PBEsol gives HfSiO4 (I41/amd) (at 3 GPa) (remark: doubtful) a harmonic mean of the directional hole effective masses of 2.279 m_0.
GW (G0W0 from PBE) gives Rb2NaRhF6 (Fm-3m) (on the lattice of K2NaRhF6) a theoretical smallest direct gap of 5.716 eV.
PET-MAD-S 1.6 (machine-learned potential) gives the indium aluminum nitride In₂AlN₃ (#164) (uniaxial strain ∥ [0001]: +2.4%) an E(ε) − E(0) of 8.192 meV atom⁻¹ and an axial stress under uniaxial loading (tensile positive) of 9.829 GPa.
PBE gives AlB2-type YB2 (P6/mmm) an average volume per atom of 12.1 Å³ per atom. Experimentally, YB2 (P6/mmm) has a volume of 11.98 Å³/atom (diffraction).
PBEsol predicts that rhombohedral lanthanum aluminate (#167) (at 2 GPa) has a unit-cell edge length a of 5.341 Å, a lattice parameter c of 13.02 Å, a calculated density of 6.625 g cm⁻³, an average distance from each atom to its closest neighbor of 2.013 Å, a shortest Al–X distance (X in the first shell) of 1.894 Å and a distance from Al to its farthest first-shell neighbor of 1.894 Å. Experimentally, LaAlO3 (perovskite, R-3c) at ambient pressure has a density of 6.532 g/cm³ (from unit-cell volume). Experimentally, LaAlO3 (rhombohedrally distorted perovskite, R-3c) at ambient pressure has a = 3.79 Å (pseudo-cubic cell).
PBEsol predicts that epsilon-zirconium dihydride (#139) (at 8 GPa) has a ρ(300 K) of 10.3 uOhm cm.
PET-OMAD-S (machine-learned potential) gives rubidium arsenide (Rb₃As) (#194) an arithmetic mean of the Voigt and Reuss shear moduli of 5.00 GPa, a VRH-averaged elastic modulus E of 13.03 GPa, an elastic constant C11 of 18.23 GPa, an elastic constant C12 of 10.62 GPa, an elastic constant C13 of 3.69 GPa and an elastic constant C33 of 26.32 GPa.
PBEsol predicts that rock-salt lead selenide (#225) (at 2 GPa) has a longitudinal sound velocity v_l (polycrystalline) of 3.479 km s⁻¹, a transverse sound velocity v_t of the polycrystalline aggregate of 1.917 km s⁻¹ and a θ_D^el of 210.9 K. As measured, PbSe (Fm-3m) at ambient pressure has a longitudinal speed of sound of 3200 m/s (300 K, ultrasonic pulse-echo) and a transverse speed of sound of 1750 m/s (300 K, ultrasonic pulse-echo). As measured, PbSe (rock salt, Fm-3m) at ambient pressure has a Debye temperature of 153 K (ceramic, calorimetric, low-temperature heat capacity).